Computed values

| Formula | Symmetry | Case | Method | Remark | Result | measured |
|---|---|---|---|---|---|---|
| PbNiBO4 | Ccc2 | - | PBE+U | - | largest spin moment on one atom 1.880 μB | - |
| Pb3Ti2SnO9 | Pm | +1.6% [010] uniaxial strain, lateral dimensions fixed | GGA-PBE | - | mean distance to the nearest neighbour 2.028 Å; shortest distance from Pb to its first shell of neighbours 2.449 Å; longest distance from Pb to its first shell of neighbours 2.990 Å | - |
| YHfZr2 | P3m1 | - | LDA | - | calculated band gap 0.00 eV | - |
| Pb6OTe5 | C2/m | - | SevenNet-0 (machine-learned potential) | - | lowest optical phonon at the zone centre (negative if imaginary) -122.4 cm⁻¹ | - |
| HfSiO4 | Cmmm | - | SevenNet-l3i5 (machine-learned potential) | - | formation energy -2.92 eV/atom | HfSiO4 (hafnon (zircon structure), I41/amd): formation enthalpy -2050.6 kJ/mol (298 K, drop solution calorimetry) |
| MgCdHf2O6 | R3 | - | GGA-PBE | - | density 7.775 g/cm³; mean distance to the nearest neighbour 2.079 Å; lattice constant a 5.470 Å; lattice constant c 14.58 Å; mean distance from the Hf site to its 6 nearest neighbours 2.111 Å | - |
| Rh | - | - | GGA-PBEsol | - | density of states within about 0.2 eV of the Fermi level 1.283 states/eV per atom; mean Fermi velocity 6.155 10⁵ m/s; shear modulus (Hill average) 171.1 GPa; elastic constant C11 462.5 GPa; elastic constant C12 205.9 GPa; transverse speed of sound in a polycrystal 3.694 km/s | shear modulus 153 GPa, C11 413 GPa (fcc, 300 K), C12 193.5 GPa (single crystal, 300 K), transverse speed of sound 3470 m/s, or 3.47 km/s |
| Hg5SSe4 | R3m | uniaxial strain ∥ [0001]: +1% | GGA-PBE | - | energy relative to the unstrained cell 0.519 meV/atom; uniaxial stress, positive in tension 0.554 GPa | - |
| AlGa5N6 | P3m1 | - | PET-MAD-S 1.6 (machine-learned potential) | - | formation energy -0.84 eV/atom | - |
| In3AlO6 | Cm | external pressure of 4 GPa | PBE0@PBE | - | calculated band gap 3.83 eV | - |
| Ag3CuCl2Br2 | R-3m | external pressure of 1 GPa | GFN1-xTB (tight binding) | - | volume 21.5 Å³/atom | - |
| WMo7N8 | P3m1 | - | LDA | - | density of states within about 0.4 eV of the Fermi level 0.384 states/eV per atom | - |
| Ta2Mo3Co3 | Amm2 | - | WC | doubtful: it includes the strain energy of another functional's geometry | formation energy 0.16 eV/atom | - |
| LiNbO3-type MgSiO3 | - | under biaxial strain of +2.4% in the (0001) plane | RPBE | - | calculated band gap 4.53 eV | unstrained MgSiO3 (enstatite, Pbca): band gap 8.8 eV (300 K, normal-incidence specular reflectance) |
| GaAlSb2 | P3m1 | - | PET-OMAD-S (machine-learned potential) | - | volume 28.8 Å³/atom | - |
| CdTe | P63/mmc | - | GGA-PBE | - | density of states at the Fermi level 0.240 states/eV per atom; mean Fermi velocity 4.112 10⁵ m/s; shear modulus (Hill average) 7.47 GPa; Young's modulus (Hill average) 21.25 GPa; energy relative to the wurtzite structure 199.1 meV/atom; Poisson's ratio (Hill average) 0.423 | CdTe (F-43m): shear modulus 14.2 GPa, Poisson's ratio 0.4; CdTe (zincblende, F-43m): Young's modulus 37 GPa |
| Hf4TiN5 | C2/m | - | GGA-PBE | - | density of states within about 0.2 eV of the Fermi level 0.353 states/eV per atom | - |
| LuTbMn4 | F-43m | - | SevenNet-0 (machine-learned potential) | - | lowest optical phonon at the zone centre (negative if imaginary) 51.47 cm⁻¹ | - |
| BaSrZr2O6 | Amm2 | - | GGA-PBEsol | doubtful | hole mass (harmonic mean over directions) 1.253 m_e | - |
| m-ZrO2 | - | under biaxial strain of +1.6% in the (010) plane | MACE-MPA-0 (machine-learned potential) | - | energy relative to the unstrained cell 5.517 meV/atom; mean in-plane stress, positive in tension 4.610 GPa | - |
| Ti2PtAl5 | P2 | - | GGA-PBEsol | - | density 5.692 g/cm³; mean distance to the nearest neighbour 2.717 Å; lattice constant a 4.813 Å; lattice constant b 5.585 Å; lattice constant c 4.857 Å; β of the conventional cell 108.0 ° | - |
| simple cubic Ge | - | - | GGA-PBEsol | - | density of states within about 0.2 eV of the Fermi level 0.459 states/eV per atom; mean Fermi velocity 14.29 10⁵ m/s; shear modulus (Hill average) 25.95 GPa; Young's modulus (Hill average) 70.23 GPa; elastic constant C11 167.7 GPa; elastic constant C12 35.73 GPa | Ge (Fd-3m): shear modulus 55.7 GPa (isotropic average); Ge (diamond, Fd-3m): Young's modulus 137.1 GPa (single crystal, in the (111) plane) |
| GaAl3N4 | Pm | -2% biaxial strain in the (010) plane | GGA-PBEsol | - | mean electron effective mass 0.29 m_e | - |
| MgBe2P2 | P-3m1 | - | WC | - | volume 14.1 Å³/atom | - |